Computed values

| crystal | space group | case | observed | method | remark | result |
|---|---|---|---|---|---|---|
| Fe3 Mn1 O10 P2 | C2, #5 | - | - | r²SCAN+U | - | crystallographic density D$_x$ 4.09 g cm⁻³; energy above the lowest-energy combination of other phases 23 meV per atom |
| lanthanum monosilicide | Cmcm, #63 | - | LaSi (Pnma): volume 25.16 Å³/atom (diffraction) | DFT-r2SCAN | - | atomic volume 25.8 Å^3/atom |
| Ti-W compound TiW$_7$ | P4/mmm, #123 | - | - | DFT-r2SCAN | - | atomic volume 15.8 Å^3/atom |
| Al1 Ge3 Mo1 N5 | P$\bar{1}$, #2 | - | - | DFT-r2SCAN | - | crystallographic density D$_x$ 5.52 g cm⁻³; energy above the lowest-energy combination of other phases 26 meV per atom; atomization energy per atom 4.99 eV atom⁻¹; DOS at E$_F$ 0.05 per eV per atom |
| TiO(NO3)2 | C2 | - | - | r²SCAN+rVV10 | - | crystallographic density D$_x$ 2.60 g cm⁻³; atomization energy per atom 4.58 eV atom⁻¹ |
| gallium hafnium fluoride (GaHfF$_7$) | Pmna, #53 | - | - | r²SCAN+rVV10 | - | atomic volume 11.6 Å^3/atom |
| tantalum niobium carbide (TaNb$_2$C$_2$) | P$\bar{3}$m1, #164 | no spin | - | DFT-r2SCAN | - | atomic volume 13.0 Å^3/atom |
| lanthanum neodymium aluminum oxide (LaNdAl$_2$O$_6$) | P4/nbm, #125 | - | - | DFT-r2SCAN | - | E$_f$ -3.59 eV atom⁻¹ |
| strontium yttrium scandium arsenide (Sr$_3$YScAs$_4$) | P2$_1$/m, #11 | - | - | DFT-r2SCAN | - | atomic volume 29.6 Å^3/atom |
| Zn2MoSiN4 | Pc | - | - | DFT-r2SCAN | - | crystallographic density D$_x$ 6.23 g cm⁻³; energy above the lowest-energy combination of other phases 39 meV per atom; atomization energy per atom 4.71 eV atom⁻¹ |
| magnesium titanium oxide (MgTi$_3$O$_4$) | P$\bar{1}$, #2 | - | - | r²SCAN+U | - | largest atomic magnetic moment 0.78 Bohr magnetons; volume magnetization μ$_{0M}$ 0.00 T |
| Ru1 S1 Te1 | Pbca, #61 | - | - | r²SCAN+rVV10 | - | atomic volume 18.7 Å^3/atom |
| Cu2HgBeO5 | P-4m2 | - | - | r²SCAN+rVV10 | - | E$_f$ -0.96 eV atom⁻¹ |
| Mg2HfMoCo4 | P4/mmm | - | - | DFT-r2SCAN | - | atomic volume 14.0 Å^3/atom |
| betaII-lithium orthovanadate | - | - | volume 10.65 Å³/atom (diffraction) | HSEsol | - | atomic volume 10.2 Å^3/atom |
| zinc molybdenum oxide (Zn$_3$MoO$_6$) | C2, #5 | - | - | DFT-r2SCAN | - | bulk modulus B$_0$ 129 GPa |
| Al1 Cu10 Ga5 In4 S20 | I$\bar{4}$, #82 | - | - | DFT-r2SCAN | - | crystallographic density D$_x$ 4.48 g cm⁻³; energy above the lowest-energy combination of other phases 5 meV per atom; atomization energy per atom 3.84 eV atom⁻¹ |
| VO2(M1) | P21/c | - | density 4.65 g/cm³ (specific gravity) | r²SCAN+U | - | crystallographic density D$_x$ 4.64 g cm⁻³; energy above the lowest-energy combination of other phases 9 meV per atom |
| La-Ni compound La$_2$Ni$_{17}$ | R$\bar{3}$m, #166 | double counting: fixed, bands: r2scan, kelvin: 600 | - | r²SCAN+DMFT at 600 K with a fixed double counting | - | spectral weight on magnetic ions normalised to the total at the poorer edge of the DMFT energy gap, assigned 0 if there is no gap or a broad band sets it 0.00 % |
| BaSrPrSbO6 | F-43m | - | - | DFT-HSE06 | 4f levels left out | calculated band gap E$_g$ 5.33 eV |
| titanium silver germanide (Ti$_3$Ag$_2$Ge$_3$) | P2$_1$/c, #14 | - | - | DFT-r2SCAN | - | E$_f$ -0.43 eV atom⁻¹ |
| LaCmAu2 | Fm-3m | - | - | DFT-r2SCAN | - | largest atomic magnetic moment 7.00 Bohr magnetons; volume magnetization μ$_{0M}$ 0.00 T; absolute spin polarisation at the Fermi level 0.00 %; energy advantage of parallel spin alignment over the best alternative arrangement -22 meV per magnetic atom |
| barium technetium oxide (BaTcO$_3$) | Pm$\bar{3}$m, #221 | - | - | DFT-PBEsol | - | atomic volume 12.7 Å^3/atom |
| calcium vanadium oxide (Ca$_2$V$_3$O$_8$) | C2/m, #12 | - | - | r²SCAN+U | - | energy lowering from the most stable collinear to a spiral spin structure 0.0 meV per magnetic atom; proportion of the spin-twist energy penalty cancelled by competing interactions 0.00 %; departure from collinearity between the closest mutually rotated neighbouring moments in the spiral 0.00 degrees; turn angle per unit length of the magnetic spiral 0 ° per nm |